DFT results

Calculations on Mg3SSeTe (space group P3m1) with PW91 yield a direction-averaged hole mass m_h (harmonic mean) of 0.479 m_e, a Hill-averaged shear modulus G_H of 15.67 GPa, a polycrystalline Young's modulus (Hill) of 41.84 GPa, a stiffness matrix element C11 of 68.25 GPa and a stiffness matrix element C12 of 30.79 GPa. Calculations on the gold aluminum chromium sulfide AuAlCr4S8 (space group F-43m) (alternating spin-up and spin-down (001) planes) with PBE yield a largest local magnetic moment (spin contribution) of 2.767 μB and an E − E(FM start) of 29.59 meV per Cr atom. Calculations on the lead germanide PbGe4 (space group I-4m2) (+3.6% equibiaxial strain in (001), other strain components zero) with optB88-vdW yield a density of states N(E) averaged over approximately E_F ± 0.2 eV of 0.196 states/eV per atom, a strain energy E_s of 21.13 meV atom⁻¹ and a ⟨σ_∥⟩ (tension positive) of 3.165 GPa. With PBEsol, we obtain for Cr3Fe3Ni2C2 (space group P-4m2) (+1.6% uniaxial strain along [110]) (remark: doubtful) a calculated band gap of 0.0 eV. With r2SCAN, we obtain for the lanthanum tungsten oxide La2WO6 (space group P212121) (under uniaxial strain of +2% in the [010] direction, other dimensions fixed) a strain energy E_s of 2.899 meV atom⁻¹ and a uniaxial stress (tension positive) of 3.497 GPa. Calculations on Li3LaBi2 (space group P-3m1) (-2% biaxial strain in the (0001) plane) with RPBE yield an atomic volume of 25 Å3/atom. Experiment gives unstrained Li3LaBi2 (P-3m1) a volume of 24.06 Å³/atom (200 K, diffraction). Calculations on ordered Cd0.75Hg0.25Se (space group Pm) with HSE06@PBE yield a calculated direct gap E_g,dir of 1.010 eV. With PBE0@PBE, we obtain for an isolated sheet of GeSb2Se4 a calculated band gap of 1.0 eV. Calculations on the indium gallium nitride InGa2N3 (space group Cm) (under uniaxial strain of -3% in the [010] direction, other dimensions fixed) with PBEsol yield a strain energy E_s of 11.24 meV atom⁻¹ and a uniaxial stress (tension positive) of -9.526 GPa. Calculations on the manganese iron boride MnFe3B4 (space group Pm) ((001) in-plane biaxial strain of -2%) with LDA yield a calculated band gap of 0.0 eV. Calculations on Hf8C3N3 (space group C2/m) (+2% biaxial strain in the (001) plane) with r2SCAN yield a longest center-to-vertex distance in the Hf coordination polyhedron of 2.362 Å and a strain along the (001) plane normal of -1.429 %. With EAM (force field), we obtain for intermetallic MgAl2 (space group Cmmm) a relative energy E_rel (reference: I4/mmm ordering) of -16.51 meV atom⁻¹. With r²SCAN+D3(BJ), we obtain for Sb4S4BrI3 (space group Pm) ([001] axis strained uniaxially by +0.5%) a calculated band gap of 1.7 eV. With PET-OMat-S (machine-learned potential), we obtain for intermetallic RhAl3 (space group Pm-3m) a lowest optical-branch frequency at the BZ center (negative for an imaginary mode) of 124.1 cm⁻¹. With PBE, we obtain for TiTaSiGe (space group Pmm2) ((010) in-plane biaxial strain of -1.6%) a density of states N(E) averaged over approximately E_F ± 0.2 eV of 0.467 states/eV per atom. Calculations on an isolated sheet of Bi2Te2S (both in-plane lattice constants changed by +4%) with PBE+D4 yield an effective mass of electrons of 0.08 m_e.